Computed values

According to DFT (r2SCAN), TiCu<sub>2</sub> intermetallic [P4/nmm] has a c-axis resistivity scaling figure of merit (ρ<sub>0λ</sub>) of 14.99 10⁻¹⁶ Ω m².
According to PET-OMAD-S (machine-learned potential), TaPd<sub>2</sub> intermetallic [I4/mmm] has a lowest zone-center optical phonon frequency (negative if imaginary) of 127.0 cm^-1.
At the DFT (PBEsol) level, Pt<sub>3</sub>Ag<sub>2</sub>Cu intermetallic [P-3m1] (+1% uniaxial strain along [11-20]) shows a V/N of 14.9 Å3/atom.
According to optPBE-vdW, the indium scandium nitride In<sub>2</sub>Sc<sub>3</sub>N<sub>5</sub> [R3m] has an E<sub>f</sub> of -1.05 eV atom⁻¹.
At the DFT (r2SCAN) level, In<sub>3</sub>AlAs<sub>3</sub>P [R3m] (remark: doubtful) shows a lattice contribution to the c-axis thermal conductivity at 300 K of 12.88 W/(m·K).
According to DFT (r2SCAN), Ta3NbCo4Ge4 [P-43m] (-0.5% uniaxial strain along [110]) has a lowest zone-center optical phonon frequency (negative if imaginary) of 120.8 cm^-1.
According to r²SCAN+rVV10, the scandium aluminum silicide ScAlSi [I4/mmm] (on the lattice of ScAlGe) has a calculated VBM–CBM gap of 0.00 eV.
According to DFT (PBEsol), Cu<sub>2</sub>HgGeSTe<sub>2</sub>Se [Cm] has a lowest zone-center optical phonon frequency (negative if imaginary) of 30.09 cm^-1.
At the DFT (PBEsol) level, MgGaTlSe2Te2 [C2] (+4.5% shear strain between [001] and [010]) shows a calculated VBM–CBM gap of 0.31 eV.
At the DFT (PBEsol) level, the sodium silver platinum bromide NaAgPtBr<sub>6</sub> [P312] shows a calculated VBM–CBM gap of 0.66 eV.
At the PET-OMat-S (machine-learned potential) level, TiRh<sub>2</sub>Al<sub>3</sub> intermetallic [P4/mmm] (+1.5% biaxial strain in the (001) plane) shows a V/N of 14.7 Å3/atom.
At the MS0 level, Ti<sub>4</sub>Al<sub>3</sub> intermetallic [P6/mmm] (+1.5% shear strain between [1-100] and [0001]) shows a calculated VBM–CBM gap of 0.00 eV.
At the SOGGA11 level, Hf<sub>3</sub>SeS<sub>2</sub> [Cmcm] shows a bulk modulus B<sub>0</sub> of 144 GPa.
At the DFT (PBEsol) level, the iridium nickel indium carbide IrNi<sub>2</sub>InC [P4/mmm] shows a density of states N(E) averaged over approximately E<sub>F</sub> ± 0.4 eV of 0.516 states/eV per atom and a max. Γ phonon freq. (computed cell) of 849.9 cm^-1.
At the DFT (PBEsol) level, Ba2CaS3 [P-3m1] shows an E<sub>f</sub> of -2.13 eV atom⁻¹.
At the OFR2 level, Ti<sub>2</sub>N<sub>2</sub>O [Cmc2<sub>1</sub>] shows an E<sub>f</sub> of -1.99 eV atom⁻¹.
According to DFT (PBEsol), the cesium gold chloride Cs<sub>5</sub>AuCl<sub>4</sub> [I4/mmm] (on the lattice of Cs5AuBr4) (remark: without LO-TO splitting) has a highest optical phonon frequency at Γ of 120 cm^-1.
According to DFT (LDA), the magnesium mercury zinc telluride Mg<sub>2</sub>HgZn<sub>2</sub>Te<sub>5</sub> [R3m] has a directionally averaged hole effective mass (harmonic mean) of 0.190 m_0.
At the DFT (r2SCAN) level, chalcopyrite CuAlS<sub>2</sub> shows a V/N of 18.3 Å3/atom. Measurements on it find a volume of 18.38 Å³/atom (diffraction).
According to DFT (PBEsol), the lanthanum rhodium hydride LaRhH<sub>6</sub> [R-3m] has a directionally averaged hole effective mass (harmonic mean) of 0.392 m_0, a Hill shear modulus of 47.49 GPa, a VRH Young's modulus of 116.7 GPa, an elastic stiffness c11 of 152.4 GPa and an elastic stiffness c12 of 40.18 GPa.
According to r²SCAN-L, BiInO3 [Cm] has a calculated VBM–CBM gap of 2.53 eV.
At the N12 level, CdHgSeTe [Pm] (+0.8% uniaxial strain along [001]) shows an E<sub>strain</sub> of 0.186 meV per atom and a σ<sub>uniaxial</sub> (tensile > 0) of 0.319 GPa.
At the hybrid DFT (HSE06) level, WAl [Fd-3m] (remark: doubtful: it includes the strain energy of another functional's geometry) shows an E<sub>f</sub> of -0.04 eV atom⁻¹.
According to hybrid DFT (HSE06), the nickel germanide Ni<sub>3</sub>Ge [P6<sub>3</sub>/mmc] (+2.4% uniaxial strain along [1-100]) has a density of states N(E) averaged over approximately E<sub>F</sub> ± 0.2 eV of 0.350 states/eV per atom, an E<sub>strain</sub> of 4.305 meV per atom and a σ<sub>uniaxial</sub> (tensile > 0) of 5.158 GPa.
According to vdW-DF-cx, Cd3SnS2Se2 [Cmmm] (on the lattice of Pb3SnS2Se2) has a calculated VBM–CBM gap of 0.00 eV.
At the evGW0@r²SCAN level, Ba<sub>2</sub>InO<sub>3</sub>Br [P4/nmm] shows a calculated VBM–CBM gap of 3.43 eV.
At the rev-vdW-DF2 level, full-Heusler TiRu<sub>2</sub>Ge (+5.4% shear strain between [110] and [001]) shows a density of states N(E) averaged over approximately E<sub>F</sub> ± 0.2 eV of 0.068 states/eV per atom, an E<sub>strain</sub> of 14.27 meV per atom and a shear stress of 6.052 GPa.
According to HSE06+D3(BJ), TiSTe [P-6m2] has a net magnetic moment μ of 0.01 μB/atom.
According to SevenNet-l3i5 (machine-learned potential), Mn<sub>2</sub>W intermetallic [C2/m] has a bulk modulus B<sub>0</sub> of 268 GPa.
According to DFT (r2SCAN), In<sub>4</sub>GaAs<sub>3</sub>Sb<sub>2</sub> [R3m] (at 1.5 GPa) has a V/N of 29.2 Å3/atom.
According to DFT (r2SCAN), Ge4Se3S [Cm] has a m<sub>e</sub>* of 0.28 m_0.
According to HSE12, Ir<sub>3</sub>Mg intermetallic [Cmmm] (on the lattice of Ir3Zn) has a density of states N(E) averaged over approximately E<sub>F</sub> ± 0.2 eV of 0.471 states/eV per atom and a Fermi-surface average of v<sub>F</sub> of 7.081 10⁵ m/s.